Computed values

crystal	space group	system	method	remark	result	experimental value
Ni2In-type Rb2S	P63/mmc	(0001) surface	r2SCAN meta-GGA	perhaps lowered by a distortion	γ_surf 0.22 J/m^2	-
Ge4SeS3	P-1, triclinic	-	r2SCAN meta-GGA	-	mass density 4.24 g/cc; signed distance to the hull of all other phases (positive above) 46 meV per atom; cohesive energy Ec 3.60 eV atom⁻¹	-
BaNiIr2	R3m	-	r2SCAN meta-GGA	the magnetic order is undecided	magnetic moment per atom 0.00 Bohr magnetons per atom	-
Na2MgGeO4	I-4, tetragonal	-	r2SCAN meta-GGA	-	enthalpy of formation -2.20 eV atom⁻¹	-
La5Cu6	Cmmm, orthorhombic	-	r2SCAN meta-GGA	-	compression modulus 50 GPa	-
Hg2Cd3SeS4	Imm2, orthorhombic	-	r2SCAN meta-GGA	-	enthalpy of formation -0.56 eV atom⁻¹	-
MgHg2Cd2Te5	I-4m2, tetragonal	-	HSE06 hybrid DFT	-	calculated lowest direct bandgap 1.05 eV	-
Sr3SnCl8	I4/mmm	-	TASK	-	calculated offset of the lowest direct gap above the band gap from the TASK meta-GGA 0.35 eV	-
C5H8S2	P21/c, monoclinic	-	evGW0 from r²SCAN	-	smallest direct gap from eigenvalue self-consistent GW0 6.83 eV	-
TiMnPt2	I4/mmm	(100) surface	r2SCAN meta-GGA	-	γ_surf 2.16 J/m^2	-
orthorhombic MgSiN2	-	-	r2SCAN meta-GGA	-	compression modulus 186 GPa	bulk modulus = 184 GPa (powder)
SrNiPdBi2	P21/m, monoclinic	(013) face, no spin	r2SCAN meta-GGA	-	vacuum work function 3.77 eV	-
Ca2AsI	R-3m	-	diffusion Monte Carlo on cohesion (with LDA's fixed nodes, against r²SCAN)	-	DMC correction to E_coh -0.10 eV atom⁻¹	-
OsSi2	Cmce	-	HSE06 hybrid DFT	-	calculated bandgap 1.43 eV	band gap = 1.4 eV (orthorhombic)
BeSiP2	I-42d, tetragonal	-	LAK	-	magnetic moment per atom 0.00 Bohr magnetons per atom	-
Co3GeSe5	P2/m, monoclinic	-	r2SCAN meta-GGA	-	atomic volume 16.7 A^3/atom	-
Mn2FeCr3O8	R-3m, rhombohedral	-	r²SCAN+U	-	atomic volume 10.8 A^3/atom	-
perovskite CaHfO3	-	-	an optimally tuned hybrid (PBE-based, with a spin-orbit correction)	-	calculated direct–fundamental bandgap difference (optimally tuned hybrid functional) 0.00 eV	-
D024 TiPd3	-	-	r2SCAN meta-GGA	-	shear modulus of elasticity 89 GPa; Young's modulus (Y) 232 GPa	-
MnCo2Ga3	P4/mmm, tetragonal	(111) face	r2SCAN meta-GGA	-	γ_surf 1.60 J/m^2	-
YNiO3	Pnma	(001) surface	r2SCAN meta-GGA	-	vacuum work function 5.54 eV	-
Ba2SrWO6	Fm-3m	-	r2SCAN meta-GGA	-	mass density 6.68 g/cc; cohesive energy Ec 6.06 eV atom⁻¹	-
Ga8As7P	F-43m, cubic	-	derived from DFT (r²SCAN)	-	r2SCAN mean-field band gap underlying one-shot GW 1.04 eV	-
Ca5Si2N6	C2/c, monoclinic	-	r2SCAN meta-GGA	-	magnetic moment per atom 0.00 Bohr magnetons per atom	-
CuCd2AlSe4	I-42m	-	r2SCAN meta-GGA	-	compression modulus 60 GPa	-
AlAsO4	I-4, tetragonal	-	G₀W₀@r²SCAN, before the exciton	-	calculated Eg (G0W0, no excitonic correction) 8.57 eV	-
Ca5Y3Mn3Ti5O24	P1, triclinic	-	r²SCAN with spin-orbit coupling in second variation	hardly tested for such a crystal	MCA constant K at the r²SCAN level 0.22 MJ/m³; r2SCAN MAE per magnetic atom 0.208 meV; orbital moment mL of the most magnetic atom calculated with r²SCAN -0.020 μB	-
Ti2Fe3Pt3	Pmmm, orthorhombic	-	r2SCAN meta-GGA	-	shear modulus of elasticity 79 GPa; Young's modulus (Y) 210 GPa	-
Mn2Fe7	P-3m1, trigonal	-	PBEsol+DMFT at 600 K with a fixed double counting, paramagnetic	-	DMFT gap in the paramagnetic phase 0.0 eV; largest equal-time local moment ⟨m_z²⟩^(1/2) from dynamical mean-field theory (DMFT) 3.38 μB; largest screened local moment along one axis from paramagnetic DMFT 3.08 μB	-
Sc2Ni2Sn	P4/mbm, tetragonal	(211) face, no spin	r2SCAN meta-GGA	-	vacuum work function 3.83 eV	-
Ni6Ge2B	P-62m	-	r2SCAN meta-GGA	-	enthalpy of formation -0.28 eV atom⁻¹	-
LaPd5	P6/mmm, hexagonal	-	r2SCAN meta-GGA	-	compression modulus 140 GPa	-